Calculated properties

Q: What does SevenNet-0 (machine-learned potential) give for Pb2CdS3 in I4/mmm?
A: The V/N is 25 A^3/atom.

Task: estimate the PET-OMAD-S (machine-learned potential) result for Sn4PbTe5 in I4/m.
Answer: V/N 31 A^3/atom

Q: What does PBEsol give for Cr<sub>4</sub>AgZnTe<sub>8</sub> in F-43m?
A: The V/N is 25 A^3/atom.

Measurements on Fe2PO5 (I41/amd) find a volume of 11.08 Å³/atom (293 K, diffraction).
Q: What does SCAN+rVV10 give for beta-Fe2PO5 in I41/amd (remark: not the ground state)?
A: The V/N is 11 A^3/atom.

Task: estimate the BEEF-vdW result for CsPrS2 in R-3m (at 1 GPa).
Answer: V/N 32 A^3/atom

Task: estimate the PBEsol result for Li<sub>2</sub>SiTeO<sub>6</sub> in R3.
Answer: V/N 10 A^3/atom

Q: What does PBEsol give for BaSr<sub>4</sub>Y<sub>4</sub> in I4/mmm?
A: The V/N is 40 A^3/atom.

Task: estimate the BEEF-vdW result for AuSnBi in R-3m.
Answer: V/N 31 A^3/atom

Task: estimate the PBEsol result for TiIrSi in Pnma.
Answer: V/N 14 A^3/atom

Q: What does SCAN+rVV10 give for LuSnO in P4/nmm?
A: The V/N is 19 A^3/atom.

Q: What does PBEsol give for Ni<sub>3</sub>HgAlGa in Pmmm (+1% equibiaxial strain in (001))?
A: The V/N is 13 A^3/atom.

Task: estimate the HSE06 result for Mn6NiBi2 in P-62m (-1% biaxial strain in the (10-10) plane).
Answer: V/N 20 A^3/atom

Q: What does r2SCAN give for Hf<sub>2</sub>Mn in C2/m (remark: doubtful: a missing or small moment may come from starting with too little spin, or none)?
A: The V/N is 18 A^3/atom.

Q: What does r2SCAN+D3(BJ) give for C4H10S in P1?
A: The V/N is 9 A^3/atom.

Q: What does r2SCAN give for CaAg<sub>2</sub>Se<sub>4</sub> in I4<sub>1</sub>/a (P = 1 GPa)?
A: The V/N is 24 A^3/atom.

Task: estimate the PBEsol result for AgCu<sub>3</sub> in Pmmn.
Answer: V/N 13 A^3/atom

Q: What does PBEsol give for ordered MgGeTe<sub>0.75</sub>S<sub>0.25</sub>Se in P1?
A: The V/N is 23 A^3/atom.

Task: estimate the PBEsol result for TiCo<sub>7</sub> in Fm-3m (-1.5% equibiaxial strain in (001)).
Answer: V/N 11 A^3/atom

When UCo2 (Fd-3m) is measured, the volume is 14.16 Å³/atom (diffraction).
Task: estimate the SevenNet-0 (machine-learned potential) result for UCo2 in Fd-3m.
Answer: V/N 14 A^3/atom

Q: What does MACE-MPA-0 (machine-learned potential) give for ordered TaGa<sub>0.75</sub>Al<sub>0.25</sub> in Pmm2 (uniaxial strain ε = +1% along [001])?
A: The V/N is 16 A^3/atom.

In experiments on C3S8 (P-1) at ambient pressure, the volume is 20.98 Å³/atom (diffraction).
Q: What does optPBE-vdW give for C<sub>3</sub>S<sub>8</sub> in P-1 (P = 4.5 GPa)?
A: The V/N is 18 A^3/atom.

In experiments on ZrRuSi (P-62m), the volume is 15.78 Å³/atom (diffraction).
Task: estimate the HSE06 result for ZrRuSi in Ima2.
Answer: V/N 16 A^3/atom

Q: What does OFR2 give for orthorhombic Ti<sub>3</sub>Sn (-1.5% equibiaxial strain in (001))?
A: The V/N is 17 A^3/atom.

Task: estimate the SevenNet-0 (machine-learned potential) result for NaGdRuH<sub>6</sub> in F-43m.
Answer: V/N 10 A^3/atom